DFT results

GW (G0W0 from r2SCAN) gives NaLi2AsO4 in Pmn21 a calculated Eg of 7.80 eV.

r2SCAN+rVV10 gives Cs2AgLaBr6 in No. 225 a calculated Eg of 3.74 eV.

DFT-r2SCAN predicts that Rb2KInH6 in No. 225 has a calculated Eg of 2.43 eV.

DFT-HSE06 predicts that elemental selenium in No. 12 has a calculated Eg of 0.84 eV. In experiments on Se (P3121), the band gap is 1.85 eV.

DFT-HSE06 predicts that TcO2F in No. 74 has a calculated Eg of 0.00 eV.

DFT-r2SCAN gives PtGa3 in No. 63 a calculated Eg of 0.00 eV.

DFT-HSE06 gives stannous iodide in No. 12 a calculated Eg of 2.17 eV. As measured, SnI2 (C2/m) has a band gap of 2.4 eV.

DFT-HSE06 predicts that PtAuIn in No. 26 has a calculated Eg of 0.00 eV.

DFT-r2SCAN gives CaCu2GeS4 in No. 121 a calculated Eg of 1.61 eV.

DFT-HSE06 predicts that Tl3PbI5 in No. 19 has a calculated Eg of 3.17 eV.

DFT-HSE06 predicts that triclinic (NH4)2Mo4O13 has a calculated Eg of 4.60 eV.

DFT-HSE06 predicts that MgRhOsO6 in P42nm has a calculated Eg of 0.79 eV.

DFT-r2SCAN gives Ra3CdSi2O8 in No. 164 a calculated Eg of 4.03 eV.

DFT-HSE06 predicts that C20H24Mo2N2O8 in No. 2 has a calculated Eg of 2.35 eV.

DFT-HSE06 predicts that CsKAgP in P21/m has a calculated Eg of 1.70 eV.

DFT-r2SCAN gives LaPd4As2 in No. 65 a calculated Eg of 0.00 eV.

DFT-r2SCAN gives Ag2ZnSnCl6 in No. 146 a calculated Eg of 3.01 eV.

DFT-HSE06 gives GaV2O5 in P-1 a calculated Eg of 1.05 eV.

DFT-r2SCAN gives La6CoRhIn2 in No. 2 a calculated Eg of 0.00 eV.

DFT-HSE06 predicts that CsDyZnSe3 in No. 63 (remark: 4f levels left out) has a calculated Eg of 3.01 eV.

DFT-r2SCAN predicts that Ba5In2Ge in No. 140 has a calculated Eg of 0.00 eV.

DFT-r2SCAN predicts that BaSrCa2Ni in No. 123 has a calculated Eg of 0.00 eV.

DFT-HSE06 predicts that CsTl2GaF6 in No. 166 has a calculated Eg of 5.76 eV.

DFT-HSE06 predicts that Bi3B7O12 in No. 2 has a calculated Eg of 1.00 eV.